KCd13 (Fm-3c, No. 226) / PET-OMat-S (machine-learned potential) / formation energy per atom: -0.05 eV per atom
lutetium orthoniobate (P-4m2, No. 115), at 12 GPa / PET-OMat-S (machine-learned potential) / volume: 10.7 Å3/atom
IrCuAl6 (P-6m2, No. 187), at 2.5 GPa / r²SCAN / ΔV/V_0: -1.836 %
PbHf2SiO8 (P2) / LDA / electron effective mass: 0.66 m0
vanadium(IV) sulfide (Pa-3, No. 205), -2% biaxial strain in the (001) plane / GGA-PBEsol / D(E) averaged from about 0.4 eV below to about 0.4 eV above E_F: 0.910 states/eV per atom / spin polarisation near the Fermi level: 51.86 % / largest on-site spin moment: 1.386 μ_B / ΔE vs. the undeformed cell: 10.39 meV per atom / mean in-plane stress (negative in compression): -5.224 GPa
CuAu-ordered Ga0.5Al0.5As (P-4m2, No. 115), +2% biaxial strain in the (001) plane, other dimensions held / GGA-PBE (remark: without LO-TO splitting) / top zone-centre optical mode: 342 cm-1
rock-salt aluminium antimonide / LDA / D(E) averaged from about 0.2 eV below to about 0.2 eV above E_F: 0.568 states/eV per atom / average v_F: 9.038 10⁵ m/s
rhombohedral BiAlO3 (R3c, No. 161) / PW91 / electron effective mass: 0.42 m0
Co2Ag3Cu11 (P3m1, No. 156), -1.6% uniaxial strain along [0001] / MACE-MPA-0 (machine-learned potential) / ΔE vs. the undeformed cell: 1.842 meV per atom / σ (uniaxial, tension positive): -2.807 GPa
In2GaAl3N6 (P3m1) / PET-OMat-S (machine-learned potential) / formation energy per atom: -0.71 eV per atom
ordered Zr0.5Ti0.5MoSi2 (Pmm2, No. 25), +2% uniaxial strain along [001], other dimensions held / r²SCAN / nearest-neighbor distance averaged over all atoms: 2.580 angstrom / shortest Mo–neighbor distance in the first coordination shell: 2.504 angstrom / longest Mo–neighbour distance in the first coordination sphere: 2.600 angstrom
ordered Sn1.5GeSi0.5N4 (Pm, No. 6), -0.75% uniaxial strain along [100] / SevenNet-l3i5 (machine-learned potential) / ΔE vs. the undeformed cell: 0.252 meV per atom / σ (uniaxial, tension positive): -0.734 GPa
ordered HgSe0.5Te0.5 (R3m, No. 160), -1% uniaxial strain along [0001] / PBE+D3 / volume: 32.3 Å3/atom
Sc2Ta2Al3 (P6/mmm) / PET-OMat-S (machine-learned potential) / lowest zone-center optical phonon frequency (negative if imaginary): 100.3 cm-1
NbW3S7Se (Pm), +2% uniaxial strain along [100] / GGA-PBEsol / D(E) averaged from about 0.4 eV below to about 0.4 eV above E_F: 0.229 states/eV per atom
MgZnO2 (Pm), -0.75% biaxial strain in the (001) plane / GGA-PBE / computed energy gap: 1.74 eV [experiment: MgZnO2 (alloy, P63mc): band gap = 4.5 eV (film)]
TiMoCN (R3m, No. 160) / PET-OMat-S (machine-learned potential) / G_Hill: 137.9 GPa / Young's modulus (Voigt–Reuss–Hill average): 353.9 GPa / C11: 469.1 GPa / C12: 171.4 GPa / C13: 182.9 GPa / C33: 433.4 GPa
Nb2CN (I4/mmm, No. 139) / GGA-PBE / volume: 11.1 Å3/atom
PtCu3Al8 (C222, No. 21), -0.75% biaxial strain in the (001) plane / GGA-PBEsol / D(E) averaged from about 0.4 eV below to about 0.4 eV above E_F: 0.357 states/eV per atom / ΔE vs. the undeformed cell: 1.077 meV per atom / mean in-plane stress (negative in compression): -1.609 GPa
WMoTeSe3 (P1), +2% uniaxial strain along [001] / rVV10 (remark: doubtful: it relaxed to a cell whose proportions differ from the given one's by over 8%) / hole conductivity effective mass (directional harmonic mean): 1.017 m0 / ΔE vs. the undeformed cell: 3.804 meV per atom / σ (uniaxial, tension positive): 2.650 GPa
ScAl5N6 (P3m1) / GGA-PBEsol (remark: without LO-TO splitting) / top zone-centre optical mode: 829 cm-1
ordered In0.5Al0.5P0.5Sb0.5 (P3m1, No. 156) / LDA (remark: doubtful: the gap is so narrow that the bands may be crossed or inverted) / computed minimum direct band gap: 0.112 eV
TiZrNTe2, freestanding sheet / GGA-PBE / D(E) averaged from about 0.2 eV below to about 0.2 eV above E_F: 0.379 states/eV per atom
HfGe2SiO8 (Imm2, No. 44), at 4 GPa / LDA / volume: 9.5 Å3/atom
Cd2SnMgSe4 (Pmm2, No. 25) / GGA-PBE / hole conductivity effective mass (directional harmonic mean): 0.790 m0
Cu2GaAlO4 (P-3m1), -2% biaxial strain in the (0001) plane / GGA-PBEsol / volume: 10.1 Å3/atom
Pb3Si2C3 (P3m1) / GGA-PBEsol / D(E) averaged from about 0.2 eV below to about 0.2 eV above E_F: 0.319 states/eV per atom
Cd6SSe5 (P3m1, No. 156), +1.12% shear strain between [0001] and [11-20] / HSE06@PBE / computed minimum direct band gap: 1.329 eV
Zr4PtZn (C2/m), +1% biaxial strain in the (001) plane / GGA-PBEsol / a: 11.43 angstrom / b: 3.346 angstrom / c-axis length: 6.467 angstrom / density: 8.752 g/cm^3 / nearest-neighbor distance averaged over all atoms: 2.882 angstrom / shortest Zn–neighbor distance in the first coordination shell: 2.886 angstrom
Lu4IrAuAg2 (R-3m), -1.2% uniaxial strain along [0001] / LDA / computed energy gap: 0.00 eV
RuNiCo2 (P4/mmm, No. 123) / PET-OMat-S (machine-learned potential) / G_Hill: 99.51 GPa / Young's modulus (Voigt–Reuss–Hill average): 250.7 GPa / C11: 259.4 GPa / C12: 131.2 GPa / C13: 136.9 GPa / C33: 237.6 GPa
cubic calcium titanium trioxide / optB88-vdW / ν (Hill average): 0.255 / aggregate compressional wave velocity V_P: 9.162 km s⁻¹ / isotropic aggregate V_S: 5.254 km s⁻¹ / θ_D from the mean sound velocity: 767.1 K [experiment: CaTiO3 (Pnma): Debye temperature = 750 K; CaTiO3 (perovskite, Pnma): Poisson's ratio = 0.25, longitudinal speed of sound = 8.84 km/s (isotropic aggregate), transverse speed of sound = 5.07 km/s (isotropic aggregate value)]